Calculated properties

ZrNCl, free-standing 2D crystal, uniaxial strain εyy = -0.75%, y in-plane and ⊥ shortest lattice vector by SevenNet-0 (machine-learned potential) (remark: without LO-TO splitting) → highest phonon wavenumber at q = 0 (without LO–TO splitting) 528 cm-1
Pb2TiNbO6 (P4/mmm) by LDA → net spin moment 0.00 μB/atom
BaPbZr2O6 (Amm2), +1.5% isotropic strain within the (001) plane by AM05 (remark: doubtful) → harmonic average of the effective mass of holes over crystal directions 1.415 m_0
cubic BaTiO3 (Pm-3m), +1% biaxial strain in the (111) plane by MACE-MPA-0+D3(BJ) (machine-learned potential) → E_strain 3.070 meV per atom, mean in-plane normal stress in the tension-positive convention 3.744 GPa
Zr4CSb4 (I4/mmm) by PBEsol → density 5.335 g/cc, average nearest-neighbor distance 2.636 Å, unit cell dimension a 4.555 Å, lattice parameter c 25.92 Å, average distance from the Sb site to its first coordination shell 2.918 Å
Pb2BiTaO6 (Pmna) by PBEsol → density 9.944 g/cc, average nearest-neighbor distance 2.151 Å, unit cell dimension a 5.871 Å, lattice constant b 8.701 Å, lattice parameter c 5.886 Å, avg. NN distance at the Pb site (6 neighbors) 2.631 Å
Ba3Ti2SnO9 (Pmm2) by PBEsol → mean atomic volume 13.2 Å^3/atom
CsMn2O3 (R-3m) by r2SCAN → maximum local spin moment 4.460 μ_B
CaMgPBr (R3m) by MACE-MPA-0+D3(BJ) (machine-learned potential) → frequency of the lowest Γ-point optical mode (negative values denote imaginary frequencies) 81.03 cm-1
HfZrN2 (P-6m2) by WC → density of electronic states g(E) within roughly 0.2 eV on either side of the Fermi level 0.259 states/eV per atom, mean Fermi speed 4.795 10⁵ m/s
Nb2O5 (Pbam), -0.75% isotropic strain within the (001) plane by PBE → computed lowest direct band-gap energy E_dir 2.581 eV [experimental value: unstrained Nb2O5 (orthorhombic T-phase, Pbam): band gap = 3.42 eV (powder, UV-vis spectroscopy)]
HfWTi2O8 (Cm) by r2SCAN → density of electronic states g(E) within roughly 0.4 eV on either side of the Fermi level 0.315 states/eV per atom
GeSi2O6 (C2), -1% uniaxial deformation along [001] by PET-OMAD-S (machine-learned potential) → mean atomic volume 13.0 Å^3/atom
rutile-type ZrO2, +3.6% isotropic strain within the (001) plane by GW (G0W0 from PBE) → computed E_gap 4.90 eV [experimental value: unstrained ZrO2 (P21/c): band gap = 5.5 eV]
P2O3 (Fd-3m) by r2SCAN+D3(BJ) → mean atomic volume 16.4 Å^3/atom [experimental value: P2O3 (P21/m): volume = 16.60 Å³/atom (diffraction)]
MgFeO2 (R-3m), +1% uniaxial strain along [1-100] by PBE → mean atomic volume 9.8 Å^3/atom
Si2CGe (Pm) by PBE+D3(BJ) → computed E_gap 0.00 eV
MnZn (Pm-3m) by WC → density of electronic states g(E) within roughly 0.2 eV on either side of the Fermi level 0.505 states/eV per atom, mean Fermi speed 3.089 10⁵ m/s, spin polarization near the Fermi level -55.26 %, maximum local spin moment 2.769 μ_B [experimental value: Mn0.50Zn0.50 (alloy, β1, CsCl type, Pm-3m): ordered moment = 3.4 μB (for Mn, canted, total Mn moment, neutron diffraction)]
MnTiO3-I, -1.5% isotropic strain within the (0001) plane by r2SCAN → net spin moment 0.00 μB/atom
Hg2AsI (R3m), (0001) in-plane biaxial strain of +1.6%, no out-of-plane cell relaxation by PBEsol → average nearest-neighbor distance 2.692 Å, minimum distance from As to its nearest neighbors 2.533 Å, longest As–neighbour distance in the first coordination sphere 2.642 Å
Cs2LiInBr6 (I4/mmm) by PET-MAD-S 1.6 (machine-learned potential) → mean atomic volume 32.5 Å^3/atom
SrAl2TiO6 (P-3m1) by PBE → effective mass of electrons 3.43 m_0
zinc-blende InP (F-43m) by LDA → bulk modulus B0 71 GPa [experimental value: bulk modulus = 72.7 GPa]
AlIn3AsSb3 (R3m) by r2SCAN → θD from elastic constants 232.1 K
SnSi3C4 (Amm2) by PBEsol → mean atomic volume 11.6 Å^3/atom
Sr2HfTiO6 (P4/m), -1.5% uniaxial strain along [001] by PBEsol → average transverse strain 0.438 %
Sc2InGaO6 (R3), +1% biaxial strain in the (0001) plane by LDA → effective mass of electrons 0.44 m_0
Pb2ZrTiO6 (P4/mmm), at 2.5 GPa by r2SCAN → mean atomic volume 13.2 Å^3/atom
SnSi4C5 (R3m) by PW91 → harmonic average of the effective mass of holes over crystal directions 0.595 m_0
Sc8AlInN10 (P4/m), +3% shear strain between [110] and [001] by PBEsol (remark: doubtful) → effective mass of electrons 0.36 m_0
zinc-blende GaP (F-43m) by PET-OMat-S (machine-learned potential) → mean atomic volume 20.9 Å^3/atom [experimental value: volume = 20.24 Å³/atom (diffraction)]
ScPO4 (I-4), +2.4% biaxial strain in the (001) plane by PBE (remark: without LO-TO splitting) → highest phonon wavenumber at q = 0 (without LO–TO splitting) 1048 cm-1